Simulation summary

## MnVO₄ (space group Cmmm, no. 65)
DFT (PBEsol) results
volume: 9.5 Å³/atom

## W (space group Im3̄m, no. 229)
PET-MAD-S 1.6 (machine-learned potential) results
volume: 15.9 Å³/atom
experimental value: volume = 15.85 Å³/atom (diffraction)

## CoPd (space group R-3m)
DFT (PBE) results
volume: 13.4 Å³/atom

## Al4As2PSb (space group Pm)
PET-MAD-S 1.6 (machine-learned potential) results
volume: 23.9 Å³/atom

## Ag₆InSn (space group P4/mmm, no. 123)
PET-MAD-S 1.6 (machine-learned potential) results
volume: 18.7 Å³/atom

## AlTaO₄ (space group P2/c, no. 13)
DFT (PBEsol) results
volume: 10.1 Å³/atom
experimental value: AlTaO4 (C2/m): volume = 11.73 Å³/atom (diffraction)

## Li₂TaNbO₆ (space group R3̄, no. 148)
SevenNet-0 (machine-learned potential) results
volume: 11.0 Å³/atom

## PbCdSeS (space group I4̄m2, no. 119)
DFT (r2SCAN) results
volume: 24.9 Å³/atom

## NaAg₂Cu₃Cl₆ (space group P31m, no. 157)
PET-OMat-S (machine-learned potential) results
volume: 23.3 Å³/atom

## Mg2AlTaO6 (space group Fm-3m)
DFT (PBE) results
volume: 11.1 Å³/atom

## 2H-SiC (space group P6₃mc, no. 186)
PET-OMAD-S (machine-learned potential) results
volume: 10.4 Å³/atom
experimental value: volume = 10.34 Å³/atom (diffraction)

## Y2TiNiO6 (space group P21/c)
DFT (PBE) results
volume: 11.4 Å³/atom

## SnSi₂O₆ (space group C2, no. 5)
MACE-MPA-0 (machine-learned potential) results
volume: 14.9 Å³/atom

## TaWMo2Si8 (space group Cmm2)
PET-OMat-S (machine-learned potential) results
volume: 13.9 Å³/atom

## Mo2C (space group Pbcn)
DFT (PBEsol) results
volume: 12.2 Å³/atom

## In4AlP3SbAs (space group Pm)
DFT-LDA results
volume: 26.0 Å³/atom